DFT results

Task: estimate the r2SCAN+D3 result for Bi2PtSe2 in R-3m, no. 166.
Answer: net magnetic moment 0.00 μB per atom

Task: estimate the HSE06+D3 result for BaHI in P4/nmm.
Answer: volume 27.2 Å³ per atom
Experimentally, it has a volume of 28.73 Å³/atom (diffraction).

Q: What does HSE06 with spin-orbit coupling give for PbTeI6 in R3, no. 146?
A: The excess of the least direct gap over the band gap with spin-orbit coupling in HSE06 is 0.10 eV and the valley splitting of the valence edge in HSE06 is 119 meV.

Q: What does r2SCAN with independent particles and r2SCAN's gap give for BaAlGeH in P3m1, no. 156?
A: The electronic permittivity by independent particles is 12.58 and the spread of the onset of absorption between polarisations is 0.00 eV.

Task: estimate the DFT-r2SCAN result for LaRu2As2 in I4/mmm, no. 139.
Answer: resistivity at 300 K of a square wire 8 nm wide in r2SCAN 48.3 μΩ cm

Q: What does DFT-r2SCAN give for SrTaO3 in I4/mcm, no. 140?
A: The formation energy is -3.12 eV per atom.

Task: estimate the PBEsol, at 300 K with vibrations result for ZnIn4Sb5 in I-4, no. 82.
Answer: volume at 300 K with vibrations by PBEsol 33.06 Å³ per atom

Task: estimate the at 0 K, r2SCAN+rVV10 result for TlSbP2S6 in P21.
Answer: largest clamped Pockels coefficient r 10.45 pm/V, clamped n³r in the best direction 165.1 pm/V and largest clamped n³r over the permittivity along the field 12.62 pm/V

Task: estimate the r2SCAN+rVV10 result for KH2PO4 in I4cm.
Answer: volume 12.5 Å³ per atom
In experiments on KH2PO4 (Fdd2), the volume is 11.85 Å³/atom (diffraction).

Task: estimate the DFT-r2SCAN result for Th2TcN3 in Immm (remark: the magnetic order is undecided).
Answer: net magnetic moment 0.00 μB per atom

Task: estimate the r2SCAN, from the Fermi surface result for RaSr in Pm-3m, no. 221.
Answer: mean plasma frequency 2.30 eV

Q: What does DFT-r2SCAN give for Na2Ca2I3Br3 in R32, no. 155?
A: The volume is 36.4 Å³ per atom.

Q: What does DFT-r2SCAN give for scheelite-type silver(I) perrhenate?
A: The density is 7.13 g/cm³, the energy above competing phases is -147 meV/atom and the cohesive energy is 5.04 eV/atom.
Experiment gives it a density of 7.05 g/cm³ (298 K).

Task: estimate the DFT-r2SCAN result for Sr2ReO3N in Immm, no. 71.
Answer: net magnetic moment 0.00 μB per atom

Task: estimate the an independent-particle absorption spectrum (r2SCAN+rVV10, shifted to HSE06's gap) result for AcCl3 in P63/m (gap: HSE06, wavelength: 589, thickness: 500).
Answer: calculated height of the onset of absorption above the band gap 0.55 eV, spread of the onset of absorption between polarisations 0.18 eV, absorption coefficient at 589 nm 0.00 per μm, limiting solar efficiency of a film 500 nm thick 0.0 %, refractive index at 589 nm 1.86 and birefringence at 589 nm 0.030

Task: estimate the DFT-r2SCAN result for BaNd3ON3 in P4/mmm, no. 123 (remark: 4f moments left out).
Answer: net magnetic moment 0.00 μB per atom

Q: What does r2SCAN with spin-orbit coupling, by independent particles and with the shift to r2SCAN+rVV10's gap give for K3Cu3P2 in Cmcm, no. 63 (gap: own, wavelength: 589, thickness: 500) (remark: rough)?
A: The absorption coefficient at 589 nm with spin-orbit coupling is 5.68 per μm.

Task: estimate the r2SCAN+rVV10 result for LiTlRe2O8 in P-3.
Answer: formation energy -1.81 eV per atom

Q: What does Boltzmann equation in PET-MAD, on a structure that the potential relaxed and DFT didn't give for NaTlSi2O5 in P21/c, no. 14 (temperature: 300)?
A: The mean lattice thermal conductivity at 300 K by the Boltzmann equation in a learned potential is 1.47 W/(m K), the lattice thermal conductivity in its best direction at 300 K by the Boltzmann equation in a learned potential is 1.95 W/(m K), the lattice thermal conductivity in its worst direction at 300 K by the Boltzmann equation in a learned potential is 0.63 W/(m K), the ratio of the best direction's lattice thermal conductivity to the worst's at 300 K by the Boltzmann equation in a learned potential is 3.08, the mean lattice thermal conductivity with one isotope of each element at 300 K by the Boltzmann equation in a learned potential is 1.47 W/(m K) and the mean width of the phonons, as a share of their frequency, at 300 K by the Boltzmann equation in a learned potential is 4.7 %.

Task: estimate the DFT-r2SCAN result for cobalt thiophosphate in C2/m, no. 12.
Answer: largest atomic moment 2.45 μB and magnetisation 0.00 T
Experimentally, it has an ordered moment of 3.36 μB (for Co, at 4 K, by neutron diffraction, on a single crystal).

Q: What does DFT-r2SCAN give for NaZn2ReN4 in P-1, no. 2?
A: The volume is 13.1 Å³ per atom.

Task: estimate the r2SCAN, from the Fermi surface result for Ti2GaN MAX phase.
Answer: mean plasma frequency 3.81 eV

Q: What does derived from r2SCAN and from Eliashberg theory (on PBEsol's linear response) give for CaTaN2 in R-3m, no. 166?
A: The thermodynamic critical field at 0 K is 120 mT.

Q: What does DFT-PBEsol give for HfAuZn in P63/mmc, no. 194?
A: The resistivity at 300 K is 29.8 μΩ cm.